Computed values

HSE06@PBE gives the neutral O self-interstitial in CaCl2-type SiO2 (#58) (24-atom simulation cell, +0.8% equibiaxial strain parallel to (100)) a calculated largest gap near E_F of 7.375 eV and a calculated energy gap between occupied and unoccupied states of 7.375 eV. Experimentally, SiO2 (P3221) has an optical gap of 8.5 eV (the onset of absorption, not the exciton's peak, at 80 K, by optical absorption, on a single crystal).

DFT-HSE06 predicts that SiC (#36) (with +2% equibiaxial strain applied parallel to (11-20)) has a calculated largest gap near E_F of 2.954 eV and a calculated energy gap between occupied and unoccupied states of 2.954 eV. Experiment gives unstrained SiC (6H, P63mc) a band gap of 3.02 eV.

rev-vdW-DF2 gives Mo4SSe7 (P3m1) a calculated largest gap near E_F of 0.659 eV and a calculated energy gap between occupied and unoccupied states of 0.659 eV.

PBE0@PBE predicts that LiBC (#194) has a calculated largest gap near E_F of 2.341 eV and a calculated energy gap between occupied and unoccupied states of 2.341 eV.

rev-vdW-DF2 gives WO3 (P4/nmm) a calculated largest gap near E_F of 0.591 eV and a calculated energy gap between occupied and unoccupied states of 0.591 eV. In the lab, WO3 (P21/c) shows a band gap of 2.8 eV (approximate).

DFT (LDA) predicts that neutral Te on the W site (next to 6 Se) in W2Se3Te (#164) (cell size N_atoms = 36) has a calculated largest gap near E_F of 0.205 eV and a calculated energy gap between occupied and unoccupied states of 0.000 eV.

DFT-PBE gives Si substituting for B in w-BN (P63mc) (1 in 24) a calculated largest gap near E_F of 4.742 eV and a calculated energy gap between occupied and unoccupied states of 0.000 eV. Experimentally, undoped BN (hexagonal, P63/mmc) has a band gap of 6.4 eV (approximate).

HSE06@PBE predicts that the neutral O self-interstitial in Zn3InAlO6 (#160) (cell size N_atoms = 33) has a calculated largest gap near E_F of 2.825 eV and a calculated energy gap between occupied and unoccupied states of 2.825 eV.